DFT results

Pd$_{3}$Co$_{2}$AgIn$_{2}$ (R3m) / hybrid DFT (HSE06) / D(E) averaged from about 0.2 eV below to about 0.2 eV above E$_{F}$ 0.309 states/eV per atom / spin polarisation near the Fermi level -16.19 % / maximum local spin moment 2.570 μB
Sr2PtNi3 (R-3m) / SG4 / D(E) averaged from about 0.2 eV below to about 0.2 eV above E$_{F}$ 0.855 states/eV per atom
In$_{2}$Te$_{3}$ (P3m1) / r²SCAN+D3(BJ) / D(E) averaged from about 0.2 eV below to about 0.2 eV above E$_{F}$ 0.307 states/eV per atom / structural energy difference relative to the F$\bar{4}$3m form 209.4 meV per atom
Ti$_{5}$Fe$_{4}$Ni (P4/mmm) / LDA+SOC / D(E) averaged from about 0.2 eV below to about 0.2 eV above E$_{F}$ 0.789 states/eV per atom
ordered GaAs$_{0.8}$Sb$_{0.2}$ (R$\bar{3}$m), same cell size and shape as In$_{5}$As$_{4}$Sb / hybrid DFT (HSE06) (remark: doubtful) / D(E) averaged from about 0.2 eV below to about 0.2 eV above E$_{F}$ 0.355 states/eV per atom
WRu$_{2}$Zn (P4/mmm), same cell size and shape as WCo$_{2}$Zn / DFT (r2SCAN) / D(E) averaged from about 0.2 eV below to about 0.2 eV above E$_{F}$ 0.841 states/eV per atom / ⟨v$_{F}$⟩ 5.452 10⁵ m/s
In$_{2}$GaPBi$_{2}$ (I$\bar{4}$m2), +1.2% shear deformation between [001] and [110] / SCAN / D(E) averaged from about 0.2 eV below to about 0.2 eV above E$_{F}$ 0.077 states/eV per atom
Co$_{2}$B (I4/mcm), -1% axial strain in the [110] direction / HSE12s (remark: doubtful: the cell isn't fully relaxed) / D(E) averaged from about 0.2 eV below to about 0.2 eV above E$_{F}$ 0.315 states/eV per atom / spin polarisation near the Fermi level -58.94 % / maximum local spin moment 2.326 μB / E$_{strained}$ − E$_{unstrained}$ 74.92 meV per atom / uniaxial stress σ (positive in tension) -2.050 GPa; vs measured: unstrained Co2B (tetragonal CuAl2-type, I4/mcm): ordered moment = 0.8 μB (for Co)
PtNiF2 (R-3m), +2.4% biaxial strain in the (0001) plane / rev-vdW-DF2 / D(E) averaged from about 0.2 eV below to about 0.2 eV above E$_{F}$ 0.810 states/eV per atom / ⟨v$_{F}$⟩ 2.419 10⁵ m/s / spin polarisation near the Fermi level 2.17 % / maximum local spin moment 1.608 μB / E$_{strained}$ − E$_{unstrained}$ 9.304 meV per atom / average of the two in-plane principal stresses (tension taken as positive) 4.396 GPa
CaRh$_{3}$Ge$_{2}$ (P6/mmm), -2% axial strain in the [0001] direction / DFT-LDA (remark: doubtful: the k-mesh, or the interpolation on it, may be too coarse) / D(E) averaged from about 0.2 eV below to about 0.2 eV above E$_{F}$ 0.317 states/eV per atom
AlBiS$_{2}$ (P2/c) / DFT (r2SCAN) / D(E) averaged from about 0.2 eV below to about 0.2 eV above E$_{F}$ 0.108 states/eV per atom
Mg2Pd2Ga (Immm) / DFT (r2SCAN) / D(E) averaged from about 0.2 eV below to about 0.2 eV above E$_{F}$ 0.342 states/eV per atom